Computed values

Calculations on CsNaOsO4 (#82) with HSE06 yield a CBM effective mass of 4.39 mₑ.
With PET-OMat-S (machine-learned potential), we obtain for La2Ni3ZnSb4 (#115) (+0.5% uniaxial strain along [110]) a total energy per atom referenced to zero strain of 0.137 meV atom⁻¹ and a σ (uniaxial, tension positive) of 0.391 GPa.
With PBEsol, we obtain for Al5As2Sb3 (#160) a hole conductivity effective mass (directional harmonic mean) of 0.193 mₑ.
Calculations on RuPt (Pm-3m) with PET-OMAD-S (machine-learned potential) yield a V/N of 14.5 Å³ per atom.
With MVS, we obtain for SO4 (#15) a magnetic moment per atom of 0.40 μB per atom.
With OFR2, we obtain for rocksaline MgMoN2 a calculated smallest direct gap of 1.684 eV.
With PBEsol, we obtain for In3Au2Co2Sb3 (P3m1) a V/N of 20.5 Å³ per atom.
Calculations on HfSnPt2S8 (#12) (C2/m order with 33% unlike pairs) with PBEsol yield an E − E(C2/m order, 67% unlike pairs) of -33.42 meV atom⁻¹.
Calculations on TiSiSe (#129) (on the lattice of ZrSiSe) with r2SCAN yield a calculated energy gap of 0.00 eV.
With PBEsol, we obtain for BaCdBiH (#129) a theoretical density of 7.625 g/cc, a mean NN distance of 2.838 Å, an a of 4.723 Å, a unit-cell edge length c of 8.978 Å and an average distance from the H site to its 4 nearest neighbors of 2.676 Å.
As measured, unstrained CdO (Fm-3m) has a volume of 12.94 Å³/atom (diffraction). Calculations on monteponite (CdO) (+0.8% biaxial strain in the (001) plane) with PBEsol yield a V/N of 13.1 Å³ per atom.
Calculations on SiGe4C3 (#121) (+1.5% biaxial strain in the (100) plane) with PBEsol (remark: doubtful: the gap is so narrow that the bands may be inverted) yield a hole conductivity effective mass (directional harmonic mean) of 0.230 mₑ.
Calculations on HfWTi2Si4 (#25) (at 9 GPa) with r2SCAN yield a largest Ti–ligand distance in the first coordination shell of 3.002 Å and a volume strain ε_V of -5.216 %.
Calculations on Y2WMoGe2C (#8) (+1.5% uniaxial strain along [001]) with PET-OMAD-S (machine-learned potential) yield a V/N of 17.7 Å³ per atom.
Calculations on Fe3IrSi4 (R3) with PBEsol yield a magnetic moment per atom of 0.14 μB per atom.
With r2SCAN, we obtain for SrLa2Te2F4 (I4/mmm) (+2% uniaxial strain along [001]) a calculated smallest direct gap of 1.189 eV.
With r2SCAN, we obtain for PtZn2Al (#194) a V/N of 15.5 Å³ per atom.
Calculations on PbSi4O9 (#5) with HSE06 yield a V/N of 11.1 Å³ per atom.
With TM, we obtain for ZrNbCN (#51) a near-Fermi-level density of states (DOS, window half-width ≈ 0.2 eV) of 0.236 states/eV per atom.
With MACE-MPA-0 (machine-learned potential), we obtain for Cd2HgO3 (#44) a Hill shear modulus of 14.41 GPa, a Hill Young's modulus E_H of 40.95 GPa, a Poisson's ratio (Voigt–Reuss–Hill average) of 0.421, a speed of sound (longitudinal, polycrystalline) of 3.778 km s⁻¹, a speed of sound (shear waves, polycrystal) of 1.393 km s⁻¹ and a Debye temperature (elastic) of 180.9 K.
In the lab, Ta2C (P-3m1) shows a formation enthalpy of -203 kJ/mol, or -0.7013 eV/atom (298 K). Calculations on alpha-Ta2C with TPSS (remark: doubtful: it includes the strain energy of another functional's geometry) yield a formation energy per atom of -0.67 eV/atom.
Experimentally, MnAlGe (P4/nmm) has a volume of 15.15 Å³/atom (diffraction). Calculations on MnAlGe (#59) (spins parallel) with LDA yield a V/N of 14.1 Å³ per atom.
With rMS-RPBEl, we obtain for Hf6SnBi2 (P-62m) (P-62m order with 42% unlike pairs) (remark: doubtful: it includes the strain energy of another functional's geometry) an E − E(P-62m order, 50% unlike pairs) of 28.51 meV atom⁻¹.
Calculations on Ni5PbAs (P4/mmm) with PBEsol yield a V/N of 13.1 Å³ per atom.